DFT results

Crystal; Space group; experimental value; Functional; V/N [Å³/atom]
Pr(HCO2)3; R3m; volume = 10.25 Å³/atom (296 K, diffraction); r2SCAN meta-GGA; 10
WMoIrPt; Pmmm; -; r2SCAN meta-GGA; 15
monoclinic Ca2Cd3O5; C2/m; -; r2SCAN meta-GGA; 13
monoclinic Ta3Nb4Au2; C2/m; -; r2SCAN meta-GGA; 18
triclinic YMnW2O8; P1; -; r2SCAN+U; 13
BaCaBe2(BO3)2F2; P-3c1; -; r2SCAN meta-GGA; 11
rhombohedral Pd2AuGe4; R-3m; -; r2SCAN meta-GGA; 18
monoclinic AgMgZnF6; C2/c; -; r2SCAN meta-GGA; 12
Ag6PaCl12; R-3; -; r2SCAN+rVV10; 24
cubic ScHfCo4; F-43m; -; r2SCAN meta-GGA; 14
orthorhombic Li3AgS2; Ibam; -; r2SCAN meta-GGA; 17
KLaTi2O6; C2/c; -; r2SCAN meta-GGA; 17
rhombohedral Sc4CoNi2Ir; R-3m; -; r2SCAN meta-GGA; 16
orthorhombic La3NiAl4; Pmmn; -; r2SCAN meta-GGA; 24
Mg4GaSi3; Pmm2; -; r2SCAN meta-GGA; 19
tetragonal Sr2CaBiN; P4/mmm; -; r2SCAN+rVV10; 26